Calculated properties

compound & space group & case & method & result & measured \\
\hline
CoPd5Ni6 & No. 25 & - & PBEsol & DOS near EF (about ±0.4 eV) 1.550 states/eV per atom; spin polarisation of the electronic states near the Fermi level -59.05 %; largest atomic spin magnetic moment 1.848 μ_B & - \\
Pt4S5Te3 & No. 6 & shear strain of +1.5% between the [100] and [010] directions & MS0 & DOS near EF (about ±0.4 eV) 0.222 states/eV per atom & - \\
magnesium hafnate & No. 99 & - & PBEsol & theoretical minimum direct band gap 2.295 eV & - \\
GeAs4STe6 & No. 164 & +1.5% equibiaxial strain in (0001), other strain components zero & r2SCAN+rVV10 & average nearest-neighbor distance 2.846 Å; d_min(Te–first shell) 2.828 Å; d_max from Te to its first coordination shell 3.008 Å & - \\
TiCo2P2 & No. 139 & - & PBEsol+SOC & magnetic moment 0.2 μB per atom & - \\
KGaGeO4 & No. 82 & under uniaxial strain of -3% in the [110] direction & r²SCAN & c 22.97 Å; volumetric mass density 3.569 g/cm^3; average nearest-neighbor distance 1.876 Å; d_min(Ge–first shell) 1.719 Å; d_max from Ge to its first coordination shell 1.803 Å; ⟨ε⊥⟩ 1.132 % & - \\
Y2SnC & P63/mmc & - & r2SCAN+rVV10 & DOS near EF (about ±0.2 eV) 0.303 states/eV per atom & - \\
Ca4Se3 & R-3m & +1% biaxial strain in the (11-20) plane & PBEsol & theoretical band gap 0.0 eV & - \\
Gd2CN2O2 & No. 164 & (0001) biaxial strain, ε = -0.75% & PBEsol & largest atomic spin magnetic moment 6.844 μ_B; strain energy 1.035 meV atom⁻¹; average in-plane stress (σxx + σyy)/2 (tensile > 0) -1.572 GPa & - \\
B2 strontium monosulfide & - & - & SevenNet-l3i5 (machine-learned potential) & volume per atom 25 Å³/atom & SrS (Fm-3m): volume = 27.27 Å³/atom (diffraction) \\
Zr3Pd4In2 & No. 164 & pressure: 9 GPa & r²SCAN & cell parameter a 4.560 Å; c 8.649 Å; volumetric mass density 9.905 g/cm^3; average nearest-neighbor distance 2.722 Å; d_min(Zr–first shell) 2.727 Å; d_max from Zr to its first coordination shell 3.355 Å & - \\
dicopper telluride & No. 12 & - & vdW-DF3-opt2 & volume per atom 18 Å³/atom & - \\